formula; symmetry; case; experimental value; functional; remark; result
SC16 AsGa; -; -; AsGa (F-43m): band gap 1.42 eV (296 K, photoluminescence peak); r2SCANh; -; calculated smallest direct gap 0.158 eV
H6InKRu; P312; -; -; MACE-MPA-0 (machine-learned potential); without LO-TO splitting; top optical phonon 1929 cm-1
KS2Y; R-3m; -; -; GAM; -; "mean electronic relative permittivity 4.490; long-wavelength refractive index (mean over directions) 2.119; birefringence (extraordinary less ordinary index) -0.259"
Fe5S4; I4/m; -; -; DFT (PBEsol); -; bulk modulus 158 GPa
AlAsIn3P3; Amm2; (010) biaxial strain, ε = -2.4%; -; r2SCAN meta-GGA; -; "lattice constant a 4.041 Å; lattice constant b 8.401 Å; lattice constant c 11.41 Å; density 4.623 g/cm³; mean distance to the nearest neighbour 2.452 Å; shortest distance from Al to its first shell of neighbours 2.382 Å"
Cd2Hg4S3Se3; P1; -; -; r2SCAN+rVV10; -; volume 27.1 Å³/atom
Cu2GeTe3; Imm2; -; -; HSE06 hybrid DFT; -; density of states within about 0.2 eV of the Fermi level 0.072 states/eV per atom
Pd9TaV2; P-3m1; -; -; DFT (PBEsol); -; energy of formation -0.33 eV/atom
Al2GaInSb4; C2/m; -; -; MACE-MPA-0 (machine-learned potential); -; bulk modulus 46 GPa
HfIrSn; F-43m; -; -; DFT-LDA; -; "elastic constant C44 45.03 GPa; Poisson's ratio (Hill average) 0.375; longitudinal speed of sound in a polycrystal 4.283 km/s; transverse speed of sound in a polycrystal 1.916 km/s; elastic Debye temperature 235.8 K"
Nb3S8Sn; P-3m1; -; -; rVV10; -; bulk modulus 39 GPa
NiZn2Al6; P-62m; -; -; r2SCAN meta-GGA; -; "lattice constant a 6.965 Å; lattice constant c 3.192 Å; density 4.351 g/cm³; mean distance to the nearest neighbour 2.517 Å"